Simulation summary

r²SCAN+D3(BJ) gives AlAu₂CaMg [F222, No. 22] a volume of 20.7 Å³/atom.
r²SCAN predicts that GeSeSnTe [R3m, No. 160] has a volume of 28.2 Å³/atom.
SCAN gives NbRu₂ [Fd-3m, No. 227] a volume of 15.2 Å³/atom.
HISS gives GeSn [P3m1, No. 156] (-0.75% (11-20) biaxial strain) a volume of 27.5 Å³/atom.
GGA-PBEsol gives Ga₂NSb [Pmc2₁, No. 26] (under 8 GPa) a volume of 17.2 Å³/atom.
PET-OMat-S (machine-learned potential) predicts that Be2Zn [Fd-3m] has a volume of 9.9 Å³/atom.
LDA predicts that XA-type AlFeMn₂ (remark: doubtful) has a volume of 10.7 Å³/atom.
WC gives AgCuTi [I4mm, No. 107] a volume of 14.7 Å³/atom.
In the lab, unstrained TiB2 (P6/mmm) shows a volume of 8.59 Å³/atom (diffraction). HSE predicts that hexagonal titanium diboride (-2.25% strain applied along the [11-20] axis) has a volume of 8.3 Å³/atom.
PBEsol+D3 predicts that As₅Ga₃In₂ [I-4m2, No. 119] has a volume of 24.9 Å³/atom.
PET-OMat-S (machine-learned potential) gives Ba4P2ClBr [P2/m] a volume of 37.5 Å³/atom.
HSE12s+SOC gives BeCd₄S₆Zn [Cm, No. 8] a volume of 22.1 Å³/atom.
PET-OMAD-S+D3(BJ) (machine-learned potential) predicts that BiSbTe₃ [P2/m, No. 10] (under 1.5 GPa) has a volume of 29.7 Å³/atom.
PET-OMAD-S (machine-learned potential) predicts that InAlSe2 [Cc] has a volume of 25.7 Å³/atom.
rigid-ion Morse (force field) gives Al₄BaO₈Sr [P1, No. 1] a volume of 13.9 Å³/atom.
PET-OMAD-S (machine-learned potential) predicts that MgSc2In3 [P2/m] has a volume of 21.6 Å³/atom.
r²SCAN predicts that AgBiCu [I4mm, No. 107] has a volume of 20.0 Å³/atom.
LDA predicts that AuLa₂ [Fm-3m, No. 225] has a volume of 31.1 Å³/atom.
HSE12 predicts that BInTi₃ [Pm-3m, No. 221] has a volume of 15.8 Å³/atom.
Experimentally, unstrained GaNbO4 (C2) has a volume of 12.59 Å³/atom (diffraction). PET-MAD-S 1.6 (machine-learned potential) predicts that gallium orthoniobate [C2/m, No. 12] (+4.5% (010) biaxial strain) has a volume of 13.1 Å³/atom.
GGA-PBEsol gives Ta₂VW [P4/mmm, No. 123] a volume of 16.0 Å³/atom.
GGA-PBEsol gives GeSi₅Sn₄ [I-4m2, No. 119] (under 4 GPa) a volume of 24.4 Å³/atom.
When unstrained Ni2V (Immm) is measured, the volume is 11.57 Å³/atom (diffraction). GGA-PBEsol predicts that Pt2Mo-type Ni₂V (-1.6% (001) biaxial strain) has a volume of 10.8 Å³/atom.
EAM (force field) gives Al₅Ti₂ [C2/m, No. 12] (remark: doubtful: it relaxed to a cell whose proportions differ from the given one's by over 8%) a volume of 17.2 Å³/atom.
GGA-PBEsol gives HfIn₂MgO₆ [R3, No. 146] a volume of 12.1 Å³/atom.
HSE predicts that MnTa₂Ti₂ [Fmmm, No. 69] has a volume of 16.0 Å³/atom.
CHGNet 0.3.0 (machine-learned potential) predicts that AlBP2 [R3m] has a volume of 15.6 Å³/atom.
PBEsol+U predicts that Cs2SnZn2Te4 [C2/m] has a volume of 34.6 Å³/atom.
r²SCAN+D3(BJ)-ATM gives LaLuSe₃ [Pnma, No. 62] a volume of 27.1 Å³/atom.
SevenNet-l3i5 (machine-learned potential) gives Al₃Fe₂Ru [P4/mmm, No. 123] a volume of 12.3 Å³/atom.
HISS gives Ba3NbSn2O9 [P-3m1] a volume of 14.3 Å³/atom.
HISS gives BC₃Sc₃ [P4/mmm, No. 123] a volume of 12.3 Å³/atom.